Hg6SSe5 [P3m1] by PET-MAD-S 1.6 (machine-learned potential) => G_VRH 14.39 GPa, Young's modulus (Voigt–Reuss–Hill average) 39.22 GPa, c11 67.01 GPa, c12 40.55 GPa, c13 33.33 GPa, c33 80.69 GPa
TaNbRu₂ [P4mm, no. 99] by PET-OMat-S (machine-learned potential) => G_VRH 67.01 GPa, Young's modulus (Voigt–Reuss–Hill average) 182.4 GPa, c11 323.1 GPa, c12 141.5 GPa, c13 186.2 GPa, c33 300.0 GPa
CrMnPt₂Cd₂ [Pm, no. 6] by PET-OMat-S (machine-learned potential) => G_VRH 15.63 GPa, Young's modulus (Voigt–Reuss–Hill average) 44.73 GPa, isotropic Poisson ratio (VRH) 0.431, longitudinal acoustic velocity (polycrystalline average) 3.696 km/s, speed of sound (shear waves, polycrystal) 1.289 km/s, Debye temperature (elastic) 157.5 K
SrCdSn₂O₆ [R3, no. 146] by MACE-MPA-0 (machine-learned potential) => G_VRH 44.70 GPa, Young's modulus (Voigt–Reuss–Hill average) 118.8 GPa, c11 215.7 GPa, c12 106.7 GPa, c13 66.03 GPa, c33 155.6 GPa
PbSnO₂S [P4/mmm, no. 123] by SevenNet-l3i5 (machine-learned potential) => G_VRH 49.59 GPa, Young's modulus (Voigt–Reuss–Hill average) 126.9 GPa, c11 215.4 GPa, c12 83.96 GPa, c13 39.42 GPa, c33 141.2 GPa
aluminum nitride by MACE-MPA-0 (machine-learned potential) => G_VRH 107.5 GPa, Young's modulus (Voigt–Reuss–Hill average) 267.8 GPa, c11 360.6 GPa, c12 132.9 GPa, c13 90.21 GPa, c33 262.6 GPa; vs lab value: shear modulus 137 GPa (ceramic, 298 K, hot-pressed), Young's modulus 310 GPa (hexagonal), C11 410 GPa, C12 140 GPa, C13 98.9 GPa (single crystal, ultrasonic pulse-echo), C33 395 GPa (hexagonal, single crystal, 298 K)
Ga5PAs4 [R3m] by GFN1-xTB (tight binding) => G_VRH 31.52 GPa, Young's modulus (Voigt–Reuss–Hill average) 80.26 GPa, c11 106.2 GPa, c12 38.40 GPa, c13 32.26 GPa, c33 112.5 GPa
Al₄TeSeS₂ [P3m1, no. 156], same cell size and shape as Ga₄TeSeS₂ by PBE+D3(BJ) => G_VRH 20.85 GPa, Young's modulus (Voigt–Reuss–Hill average) 51.77 GPa, c11 88.30 GPa, c12 22.91 GPa, c13 13.84 GPa
MnFePtNi₉ [P4mm, no. 99] by SevenNet-0 (machine-learned potential) => G_VRH 59.65 GPa, Young's modulus (Voigt–Reuss–Hill average) 162.7 GPa, c11 246.0 GPa, c12 174.0 GPa, c13 178.1 GPa, c33 241.5 GPa
HfMnSi₂ [Pmn2₁, no. 31] by PET-OMat-S (machine-learned potential) => G_VRH 81.47 GPa, Young's modulus (Voigt–Reuss–Hill average) 206.5 GPa
InGaAlSb₃ [P3m1, no. 156] by PET-MAD-S 1.6+D3(BJ) (machine-learned potential) => G_VRH 24.38 GPa, Young's modulus (Voigt–Reuss–Hill average) 62.55 GPa, c11 84.05 GPa, c12 31.26 GPa, c13 26.95 GPa, c33 94.37 GPa
ScYAl₂O₆ [P4/mmm, no. 123] by MACE-MPA-0 (machine-learned potential) => G_VRH 116.1 GPa, Young's modulus (Voigt–Reuss–Hill average) 292.5 GPa, c11 367.2 GPa, c12 120.5 GPa, c13 116.5 GPa, c33 382.2 GPa
hexagonal diamond (carbon) by PBE => G_VRH 523.7 GPa, Young's modulus (Voigt–Reuss–Hill average) 1121 GPa, c11 1184 GPa, c12 96.97 GPa, c13 14.71 GPa; vs lab value: C (diamond, Fd-3m): shear modulus 511.1 GPa (single crystal, unrelaxed, resolved on {111}<110> slip system, from measured elastic constants), Young's modulus 1000 GPa (298 K)
CrZn₂Te₃ [Imm2, no. 44] by MACE-MPA-0 (machine-learned potential) => G_VRH 14.88 GPa, Young's modulus (Voigt–Reuss–Hill average) 39.74 GPa
LaPt₂GeGa [Pmm2, no. 25] by PET-MAD-S 1.6 (machine-learned potential) => G_VRH 21.12 GPa, Young's modulus (Voigt–Reuss–Hill average) 59.57 GPa
Hg₆SSe₄Te [P3m1, no. 156] by MACE-MPA-0 (machine-learned potential) => G_VRH 13.01 GPa, Young's modulus (Voigt–Reuss–Hill average) 35.16 GPa, c11 58.05 GPa, c12 34.23 GPa, c13 26.43 GPa, c33 65.17 GPa
Zr₃NbMo₂N₆ [Cm, no. 8] by PET-MAD-S 1.6 (machine-learned potential) => G_VRH 150.9 GPa, Young's modulus (Voigt–Reuss–Hill average) 377.5 GPa, isotropic Poisson ratio (VRH) 0.251, longitudinal acoustic velocity (polycrystalline average) 7.652 km/s, speed of sound (shear waves, polycrystal) 4.412 km/s, Debye temperature (elastic) 646.7 K
2H-gallium antimonide by PBE => G_VRH 28.39 GPa, Young's modulus (Voigt–Reuss–Hill average) 70.24 GPa, c11 86.19 GPa, c12 28.40 GPa, c13 18.20 GPa, c33 98.95 GPa; vs lab value: GaSb (F-43m): shear modulus 34.2 GPa (isotropic average of measured elastic constants); GaSb (cubic, F-43m): Young's modulus 76 GPa (298 K)
K₂ZrWS₆ [P4/mmm, no. 123] by PET-MAD-S 1.6 (machine-learned potential) => G_VRH 41.39 GPa, Young's modulus (Voigt–Reuss–Hill average) 105.7 GPa, c11 175.3 GPa, c12 36.64 GPa, c13 31.38 GPa, c33 160.7 GPa
Hg₄Se₃Te [Pmm2, no. 25] by Stillinger-Weber (force field) => G_VRH 17.25 GPa, Young's modulus (Voigt–Reuss–Hill average) 46.29 GPa, isotropic Poisson ratio (VRH) 0.342, longitudinal acoustic velocity (polycrystalline average) 2.953 km/s, speed of sound (shear waves, polycrystal) 1.448 km/s, Debye temperature (elastic) 156.8 K
Sb₂SSeTe [R3m, no. 160] by MACE-MPA-0+D3(BJ) (machine-learned potential) => G_VRH 18.70 GPa, Young's modulus (Voigt–Reuss–Hill average) 49.16 GPa, c11 75.20 GPa, c12 30.03 GPa, c13 34.13 GPa, c33 54.60 GPa
CoCuAl [P3m1] by MACE-MPA-0 (machine-learned potential) => G_VRH 55.94 GPa, Young's modulus (Voigt–Reuss–Hill average) 147.7 GPa, c11 213.9 GPa, c12 94.45 GPa, c13 90.01 GPa, c33 259.8 GPa
TiTaNbN₃ [P3m1, no. 156] by PET-OMat-S (machine-learned potential) => G_VRH 105.5 GPa, Young's modulus (Voigt–Reuss–Hill average) 281.4 GPa, c11 415.7 GPa, c12 170.0 GPa, c13 247.6 GPa, c33 381.5 GPa
TiNbVN₃ [P6̄m2, no. 187], P6̄m2 atomic arrangement with 14% mixed pairs by PET-OMat-S (machine-learned potential) => G_VRH 209.6 GPa, Young's modulus (Voigt–Reuss–Hill average) 509.8 GPa, maximum zone-centre phonon frequency ω_max of the modelled cell 642.6 cm-1, energy relative to the P3m1 ordering 1.092 meV/atom